Simulation summary

We ran rev-vdW-DF2 on beta-SnS [Cmcm] (uniaxial [010] strain of -1.6%) and found that its V/N is 23.8 Å^3/atom. Measurements on unstrained SnS (Pnma) find a volume of 24.19 Å³/atom (diffraction).
We ran evGW@r2SCAN on SiH4 [C2/c] (at 2 GPa) and found that its theoretical band gap E$_{g}$ is 8.80 eV.
When Rb$_{2}$MoBr$_{6}$ [Fm$\bar{3}$m] is calculated with DFT-HSE06, the theoretical band gap E$_{g}$ is 0.00 eV.
We ran MACE-MPA-0 (machine-learned potential) on Sc$_{3}$As$_{2}$Bi [P6$_{3}$/mmc] and found that its lowest ω$_{opt}$(Γ) (< 0 if imaginary) is 44.11 1/cm.
When Se2S [P1] (-2.4% biaxial strain in the (001) plane) is calculated with r2SCAN+rVV10 (remark: doubtful), the m$_{h}$* (harmonic average over directions) is 0.767 m_e.
When Sn$_{8}$GePb$_{7}$ [P$\bar{4}$] ((110) in-plane biaxial strain of -1.6%) is calculated with DFT-r2SCAN, the electronic density of states near the Fermi level (within about 0.4 eV) is 0.162 states/eV per atom and the avg. in-plane stress (+ = tension) is -1.059 GPa.
We ran SCAN+rVV10 on MgBe$_{2}$Zn$_{2}$S$_{5}$ [R3m] (ordered, space group R3m, 10% unlike pairs) (remark: doubtful: it includes the strain energy of another functional's geometry) and found that its total energy with respect to the R3m configuration with 20% unlike-atom pairs is -4.004 meV/atom.
When BaFe$_{4}$O$_{7}$ [P6$_{3}$/m] is calculated with HSE12s (remark: not the ground state), the net magnetization is 1.67 μB/atom.
We ran MACE-MPA-0 (machine-learned potential) on Co$_{3}$GaC [Pm$\bar{3}$m] and found that its formation energy is -0.12 eV atom⁻¹.
When MnZn$_{2}$WO$_{6}$ [P1] (up-up-down spin configuration) is calculated with DFT-PBEsol, the net magnetization is 0.17 μB/atom.
When In$_{4}$MnPd$_{5}$ [P4/mmm] is calculated with DFT-HSE06 (remark: not the ground state), the theoretical band gap E$_{g}$ is 0.00 eV.
When YRu [Pm$\bar{3}$m] (-2.25% [111] uniaxial strain, lateral dimensions fixed) is calculated with DFT-r2SCAN, the mean nearest-neighbor separation is 2.872 angstrom, the shortest Y–neighbor distance in the first coordination shell is 2.872 angstrom and the longest Y bond length in the first coordination shell is 2.931 angstrom.